Simulation summary

Calculations on soluble anhydrite (CaSO<sub>4</sub>) (#181) with PBEsol yield a calculated largest spacing between adjacent energy levels near the Fermi level of 5.845 eV and a calculated HOMO-LUMO gap of 5.845 eV.
Calculations on Hg<sub>2</sub>AsCl<sub>2</sub> (#12) with r2SCAN+D3(BJ) yield a calculated largest spacing between adjacent energy levels near the Fermi level of 1.700 eV and a calculated HOMO-LUMO gap of 1.700 eV.
With GW (G₀W₀@r2SCAN), we obtain for a neutral Mg interstitial in MgPb3SnS5 (Cm) (30-atom cell) a calculated largest spacing between adjacent energy levels near the Fermi level of 0.901 eV and a calculated HOMO-LUMO gap of 0.901 eV.
With HSE06, we obtain for neutral interstitial Ar in CsAgZrF<sub>6</sub> (#149) (supercell of 27 atoms) a calculated largest spacing between adjacent energy levels near the Fermi level of 5.547 eV and a calculated HOMO-LUMO gap of 5.547 eV.
With HSE06, we obtain for a neutral Cl vacancy defect in CsMnBiCl<sub>6</sub> (#149) (supercell of 27 atoms) (remark: doubtful: the run may have ended in a false, metastable or unconverged electronic or spin state) a calculated largest spacing between adjacent energy levels near the Fermi level of 1.877 eV, a calculated HOMO-LUMO gap of 1.877 eV and a net spin magnetisation per cell of 16 μ_B.
With r2SCAN+rVV10+SOC, we obtain for Ag<sub>2</sub>GeS<sub>3</sub> (#8) a calculated largest spacing between adjacent energy levels near the Fermi level of 0.896 eV and a calculated HOMO-LUMO gap of 0.896 eV. When Ag2GeS3 (Cmc21) is measured, the band gap is 1.98 eV (optical absorption edge).
Calculations on a Li dopant on a Si site in wurtzite SiC (substitution level 1/36) with r2SCAN+D3(BJ) yield a calculated largest spacing between adjacent energy levels near the Fermi level of 1.584 eV and a calculated HOMO-LUMO gap of 0.041 eV. Experiment gives undoped SiC (2H, P63mc) a band gap of 3.35 eV (indirect).
With PBEsol, we obtain for a P dopant on a vanadium site in Sr<sub>3</sub>V<sub>2</sub>O<sub>8</sub> (#166) (substitution level 1/8) a calculated largest spacing between adjacent energy levels near the Fermi level of 3.608 eV and a calculated HOMO-LUMO gap of 3.608 eV. Experiment gives undoped Sr3V2O8 (rhombohedral, R-3m) an optical gap of 3.85 eV (fundamental absorption boundary, optical absorption).